First-principles data

1. InAuAl2P4 (space group Pmm2), on the lattice of InGaAl2P4: r²SCAN DOS within ~0.2 eV of E_F 0.491 states/eV per atom
2. Ir3ZnN (space group Pm-3m): PW91 DOS within ~0.2 eV of E_F 0.776 states/eV per atom
3. Ni2In-type MnNiGe, [1-100] axis strained by +3%, remaining dimensions unchanged: PBE DOS within ~0.2 eV of E_F 0.722 states/eV per atom, spin polarization around the Fermi energy -22.76 %, maximum local spin moment 3.027 Bohr magnetons, strain-induced change in total energy 7.769 meV/atom, uniaxial stress (tension positive) 6.621 GPa
4. PdMn (space group Pm-3m), under 10 GPa: PBE DOS within ~0.2 eV of E_F 0.560 states/eV per atom, average electron speed at the Fermi level 5.929 10⁵ m/s, spin polarization around the Fermi energy -44.46 %, maximum local spin moment 3.900 Bohr magnetons [observed: PdMn (P4/mmm) at ambient pressure: ordered moment = 4.4 μB (for Mn, neutron diffraction)]
5. FePd2PtNi4 (space group P4mm), +2.25% uniaxial strain along [001], other dimensions held: r²SCAN DOS within ~0.2 eV of E_F 0.983 states/eV per atom, spin polarization around the Fermi energy -68.48 %, maximum local spin moment 3.279 Bohr magnetons, strain-induced change in total energy 5.202 meV/atom, uniaxial stress (tension positive) 5.752 GPa
6. PtNi5 (space group Cmmm): BLYP DOS within ~0.2 eV of E_F 1.613 states/eV per atom, spin polarization around the Fermi energy -76.86 %, maximum local spin moment 0.679 Bohr magnetons
7. double hexagonal close-packed Mg, relaxed from P63/mmc: PBE (remark: doubtful) DOS within ~0.2 eV of E_F 0.463 states/eV per atom, average electron speed at the Fermi level 8.995 10⁵ m/s
8. Mo: PBEsol+SOC DOS within ~0.2 eV of E_F 0.624 states/eV per atom, average electron speed at the Fermi level 7.689 10⁵ m/s
9. Sn2CGe (space group R3m), +0.75% biaxial strain in the (0001) plane: LDA DOS within ~0.2 eV of E_F 0.180 states/eV per atom, strain-induced change in total energy 0.936 meV/atom, ⟨σ_∥⟩ (tension positive) 1.062 GPa
10. Pt2GeSi (space group P4/mmm), under 4 GPa: r²SCAN DOS within ~0.2 eV of E_F 0.441 states/eV per atom, average electron speed at the Fermi level 6.931 10⁵ m/s
11. MoAl (space group Cmmm): RPBE DOS within ~0.2 eV of E_F 0.597 states/eV per atom, average electron speed at the Fermi level 6.313 10⁵ m/s
12. Zr3Ti2N5 (space group C2/m), -4.5% (100) biaxial strain, out-of-plane dimension fixed: PBE DOS within ~0.2 eV of E_F 0.355 states/eV per atom, strain-induced change in total energy 103.6 meV/atom, ⟨σ_∥⟩ (tension positive) -37.19 GPa
13. Cr2CN (space group P-6m2), uniaxial strain ε = -1.5% along [0001]: SCAN DOS within ~0.2 eV of E_F 0.461 states/eV per atom
14. Sb (space group Pm-3m), under 4 GPa: PBE (remark: doubtful) DOS within ~0.2 eV of E_F 0.459 states/eV per atom
15. FeNiTe2 (space group P-3m1), -1.2% isotropic strain within the (11-20) plane: PBE DOS within ~0.2 eV of E_F 0.918 states/eV per atom, average electron speed at the Fermi level 3.083 10⁵ m/s, strain-induced change in total energy 3.052 meV/atom, ⟨σ_∥⟩ (tension positive) -2.252 GPa
16. BaIn (space group Pm-3m): vdW-DF-cx DOS within ~0.2 eV of E_F 0.800 states/eV per atom, average electron speed at the Fermi level 5.221 10⁵ m/s
17. W3Mo2 (space group Fmmm): WC DOS within ~0.2 eV of E_F 0.545 states/eV per atom
18. AgSbSe2 (space group R-3m), cell parameters taken from AgAsSe2: LDA DOS within ~0.2 eV of E_F 0.184 states/eV per atom, average electron speed at the Fermi level 6.401 10⁵ m/s
19. IrCoNi2Si4 (space group Pm): PBE DOS within ~0.2 eV of E_F 0.347 states/eV per atom
20. RuSi2 (space group Fm-3m): PW91 DOS within ~0.2 eV of E_F 0.779 states/eV per atom, average electron speed at the Fermi level 5.325 10⁵ m/s
21. HfZrCN (space group P3m1), [1-100] axis strained by +2.4%, remaining dimensions unchanged: PBEsol DOS within ~0.2 eV of E_F 0.335 states/eV per atom, average electron speed at the Fermi level 4.892 10⁵ m/s, strain-induced change in total energy 9.912 meV/atom, uniaxial stress (tension positive) 10.91 GPa
22. LaAu2 (space group P6/mmm): AM05 DOS within ~0.2 eV of E_F 0.807 states/eV per atom, average electron speed at the Fermi level 4.621 10⁵ m/s
23. Mn2Ir4HgGe (space group R-3m), +3% isotropic strain within the (0001) plane: r²SCAN DOS within ~0.2 eV of E_F 0.509 states/eV per atom, spin polarization around the Fermi energy 66.18 %, maximum local spin moment 3.812 Bohr magnetons, strain-induced change in total energy 31.14 meV/atom, ⟨σ_∥⟩ (tension positive) 10.78 GPa
24. Pt3Se4S2 (space group R3), -2% isotropic strain within the (0001) plane: rev-vdW-DF2 (remark: doubtful) DOS within ~0.2 eV of E_F 0.140 states/eV per atom
25. Cu5Ni2Pt (space group Pm), at 6 GPa: PBE DOS within ~0.2 eV of E_F 0.671 states/eV per atom
26. GeSSe (space group P-3m1): LDA DOS within ~0.2 eV of E_F 0.216 states/eV per atom
27. ZrW2MoN4 (space group P3m1): rSCAN DOS within ~0.2 eV of E_F 0.353 states/eV per atom
28. NbTa (space group Pm-3m): rSCAN DOS within ~0.2 eV of E_F 1.427 states/eV per atom, average electron speed at the Fermi level 5.498 10⁵ m/s
29. TaRuCoAl (space group P4mm): PBE DOS within ~0.2 eV of E_F 0.567 states/eV per atom, average electron speed at the Fermi level 2.846 10⁵ m/s, directionally averaged bare plasma frequency 3.543 eV, ω_p (basal plane) 4.126 eV, directionally averaged resistivity–mean free path product 14.44 10⁻¹⁶ Ω m², ab-plane ρ × λ 10.63 10⁻¹⁶ Ω m²
30. WTiSe4 (space group P-6m2): r²SCAN DOS within ~0.2 eV of E_F 0.230 states/eV per atom
31. HfNbN2 (space group P4/mmm), [100] axis strained by +2%, remaining dimensions unchanged: PBEsol DOS within ~0.2 eV of E_F 0.438 states/eV per atom, uniaxial stress (tension positive) 9.156 GPa
32. corundum-type Mn2O3 (space group R-3c): LAK DOS within ~0.2 eV of E_F 0.430 states/eV per atom, maximum local spin moment 3.766 Bohr magnetons [observed: Mn2O3 (Pbca): ordered moment = 3.1 μB (for Mn, 2 K, neutron powder diffraction)]